{"compound": "Ge₅C₃", "space_group": "P4̄3m", "method": "r²SCAN", "remark": "without LO-TO splitting", "highest-frequency Γ mode without LO–TO splitting [cm^-1]": 616}
{"compound": "NiAgCu", "space_group": "I4mm", "system": "at 3 GPa", "method": "vdW-DF-C09", "electronic DOS in a window of about ±0.2 eV centered on the Fermi energy [states/eV per atom]": 0.639, "average vF [10⁵ m/s]": 4.311}
{"compound": "LaGaO₃ (lanthanum gallate)", "space_group": "I4/mcm", "method": "PBEsol", "volume per atom [A^3/atom]": 11.6, "measured": "LaGaO3 (Pnma): volume 11.74 Å³/atom (diffraction)"}
{"compound": "Mo₆PbSn", "space_group": "Pm3̄", "method": "PBE", "volume per atom [A^3/atom]": 17.1}
{"compound": "MgZn3O4", "space_group": "P3m1", "system": "-2.4% biaxial strain in the (11-20) plane", "method": "PBE0@PBE", "theoretical minimum direct band gap [eV]": 3.755, "measured": "Mg0.25Zn0.75O (alloy, wurtzite, P63mc): band gap 3.8 eV (film, 300 K, optical absorption)"}
{"compound": "ScInO₃", "space_group": "R32", "method": "r²SCAN", "conduction-band effective mass [m_e]": 0.37}
{"compound": "TaVMoC₂", "space_group": "R3m", "system": "+4.5% [11̄00] uniaxial strain", "method": "PBE", "electronic DOS in a window of about ±0.2 eV centered on the Fermi energy [states/eV per atom]": 0.661, "ΔE vs. the undeformed cell [meV per atom]": 23.06, "uniaxial normal stress (compression negative) [GPa]": 14.13}
{"compound": "In₄NP₃", "space_group": "R3m", "system": "-2% [11̄00] uniaxial strain", "method": "PBE", "ΔE vs. the undeformed cell [meV per atom]": 2.220, "uniaxial normal stress (compression negative) [GPa]": -1.544}